First-principles data

Experimentally, Sb2Se3 (Pnma) has a highest zone-centre phonon of 213 cm⁻¹ (at 300 K, by Raman spectroscopy, on a single crystal). According to MACE-MPA-0+D3(BJ) (machine-learned potential), orthorhombic antimony selenide (#62) (-2% uniaxial strain along [001]) (remark: without LO-TO splitting) has an ω$_{max}$(Γ) of 201 cm^-1.

According to HSE06, orthorhombic SnSiO$_4$ (#47) has a calculated band gap of 3.83 eV.

At the SCAN0 level, tetragonal Mg$_2$PbSiP$_4$ (#82) shows an average volume per atom of 23.0 Å3/atom.

At the LDA level, tetragonal Ti$_3$MoCu$_2$ (#123) shows a calculated band gap of 0.00 eV.

According to LDA, orthorhombic Cs$_2$V$_2$Br$_5$Cl (#38) (remark: not the ground state) has a magnetization M of 0.60 μ_B/atom.

According to MACE-MPA-0 (machine-learned potential), cubic Pt$_7$Cu (#225) has a ΔE$_f$ of -0.07 eV/atom.

At the PBEsol level, V2MoRh (P4/mmm) shows an elastic modulus C$_{13}$ of 205.8 GPa, an elastic modulus C$_{33}$ of 317.2 GPa, an elastic modulus C$_{44}$ of 93.46 GPa, a Poisson's ratio (Voigt–Reuss–Hill average) of 0.337, a speed of sound (longitudinal, polycrystalline) of 6.365 km s⁻¹ and a v$_t$ (polycrystal) of 3.155 km s⁻¹.

At the HSE06 level, tetragonal niobium disulfide (#136) (at 2.5 GPa) shows an average volume per atom of 19.7 Å3/atom.

According to PBEsol, MgCd2Be2Te5 (I-4m2) (+3.38% shear strain between [001] and [110]) has a lowest Γ-point phonon frequency excluding acoustic modes (imaginary reported as negative) of 29.36 cm^-1, an average ε$_∞$ of 7.674 and a direction-averaged n(0) of 2.770.

According to PBEsol, chalcopyrite CuBS$_2$ (+0.75% biaxial strain in the (100) plane) has a static relative permittivity of 9.8.

According to rVV10, tetragonal ScPd$_2$Au (#123) has a mean density of states in a window of roughly ±0.2 eV centred on E$_F$ of 0.227 states/eV per atom and a mean Fermi velocity ⟨v$_F$⟩ of 3.632 10⁵ m/s.

According to BEEF-vdW, tetragonal Cs$_2$PbCl$_2$At$_2$ (#139) has a hole eff. mass (directional harmonic avg.) of 1.604 m_e, a G$_{VRH}$ of 5.37 GPa, a Young's modulus (Voigt–Reuss–Hill average) of 14.02 GPa, an elastic modulus C$_{11}$ of 29.54 GPa and an elastic modulus C$_{12}$ of 8.02 GPa.

At the r2SCAN level, trigonal Ba$_3$Zr$_2$PbO$_9$ (#164) (-0.75% biaxial strain in the (0001) plane) shows a strain energy per atom of 1.526 meV per atom and a mean in-plane normal stress in the tension-positive convention of -2.175 GPa.

According to MACE-MPA-0 (machine-learned potential), tetragonal Ca$_5$Ga (#123) has an elastic modulus C$_{44}$ of 17.73 GPa, a Poisson's ratio (Voigt–Reuss–Hill average) of 0.229, a speed of sound (longitudinal, polycrystalline) of 4.271 km s⁻¹, a v$_t$ (polycrystal) of 2.531 km s⁻¹ and a θ$_D$^el of 252.6 K.

According to optB88-vdW, triclinic WNb$_4$ (#2) has a mean density of states in a window of roughly ±0.4 eV centred on E$_F$ of 1.156 states/eV per atom.

According to PBEsol, tetragonal MgPt$_2$Al (#123) (remark: without LO-TO splitting) has an ω$_{max}$(Γ) of 343 cm^-1.